Formula; Space group; Case; experimental value; Functional; Remark; Result
unpassivated silicon (100) in the p(2×2) tilted-dimer structure; -; "Si atom (in C2H6ClSi; bonded to 2 C and Cl, and to Si of the surface) of reacted SiMe2Cl2 (split into C2H6ClSi (on Si) and Cl (on Si)), areal coverage of 0.85 per square nanometer"; -; r²SCAN ΔSCF on r²SCAN+rVV10 geometries; "not checked against measurements; other products may be lower"; "core-level Si 2p3/2 binding-energy shift (relative to Si bonded to 2 C and 2 Cl in gaseous SiMe2Cl2) -2.27 eV; initial-state part of the Si 2p3/2 shift (relative to Si bonded to 2 C and 2 Cl in gaseous SiMe2Cl2) -0.23 eV; final-state (screening) part of the Si 2p3/2 shift (relative to Si bonded to 2 C and 2 Cl in gaseous SiMe2Cl2) -2.04 eV"
bare W(110) slab; -; "tetrakis(dimethylamido)hafnium adsorbed on a full inhibitor layer of trimethoxy(propyl)silane (bound by Si(nPr)(OMe)3 → SiC5H13O2* + CH2O* + ½ H2; 2.0 per nm²), 1.48 nm² supercell, gas pressure 10 Pa"; -; transition-state theory on rev-vdW-DF2//r²SCAN+rVV10; "not checked against measurements; the inhibitors move aside, over an unknown barrier; with estimated vibrations"; log10 of the equilibrium fractional coverage by the intact molecule at 250 °C, ignoring reactions -9.0
MoSi2 (molybdenum silicide); I4/mmm; randomly placed Si vacancies, 5.8 defects per 100 lattice sites, i.e. 9% of the Si sublattice, static lattice, directionally averaged; -; PBEsol + Kubo-Greenwood; "not checked against measurements; the host has few or slow carriers, so it may be off severalfold"; "residual electrical resistivity 186 uOhm cm; ρ_res/c (c = defect concentration) 32 μΩ cm per % of sites"
the gas-phase ligand exchange TaI5 + SiH2Cl2 → TaClI4 + SiH2ClI; -; -; -; ωB97X-D3(BJ); -; "r(Ta–I) of the reacting bond in the first reactant 2.61 angstrom; Mayer's bond order for the reacting tantalum-iodine bond in the first-listed reactant 1.26; first reactant's Hirshfeld charge on tantalum 0.34 e; length of the reacting Si–Cl bond in the second reactant 2.04 angstrom; MBO(Si–Cl) for the reacting bond in the second reactant 1.18; Hirshfeld partial charge on the Si atom of the second reactant 0.35 e"
orthorhombic WO2; Pnma; -; WO2 (P21/c): formation enthalpy = -589.6 kJ/mol (298 K, Kubaschewski thermochemical tables); RPBE//rev-vdW-DF2; not checked against measurements; ΔH_f -1.7 eV per atom
elementary step NH3(ads) + I(ads) → NH2(ads) + HI(ads) on the Si-terminated (111) surface of CoSi2; -; -; -; rev-vdW-DF2; -; "d(N–H) at the transition state for the bond being cleaved 1.96 angstrom; forming H-I bond distance at the TS 1.67 angstrom; modulus of the imaginary harmonic frequency of the transition structure on a rigid slab 180 1/cm; q_ads(TS), net Bader charge -0.65 e; ZPE(TS) − ZPE(reactant state) -0.19 eV"
Ge-doped polar orthorhombic Hf0.5Zr0.5O2 (Pca2₁) with Ge on 6.25% of cation sites; -; biaxially strained (-1%) (001) film, one Hf15Zr15Ge2O64 special quasi-random supercell, monodomain state, direction 1 the long axis and direction 3 the polar axis, with P measured from fluorite; -; DFT (LDA); not checked against measurements; "piezoelectric tensor component e33 -1.52 C/m²; piezoelectric tensor component e31 -1.43 C/m²; piezoelectric tensor component e32 -1.74 C/m²; piezoelectric tensor component e15 -0.18 C/m²; piezoelectric tensor component e24 0.88 C/m²"
gaseous Ga(iPr)3; -; name: triisopropylgallium; -; ωB97X-D3(BJ); -; "center-to-ligand Ga-C separation 1.985 angstrom; C–Ga–C interatomic angle 120 °"